When orthorhombic La4Se3O4 (space group #38) (-2.4% (010) biaxial strain) is calculated with HSE, the calculated VBM–CBM gap is 1.83 eV. In the lab, unstrained La4Se3O4 (Amm2) shows an optical gap of 1.9 eV (roughly, at an unstated temperature, by diffuse reflectance).
When B3 magnesium selenide is calculated with HSE, the calculated VBM–CBM gap is 3.64 eV. As measured, it has a band gap of 4.05 eV (zinc blende, 300 K).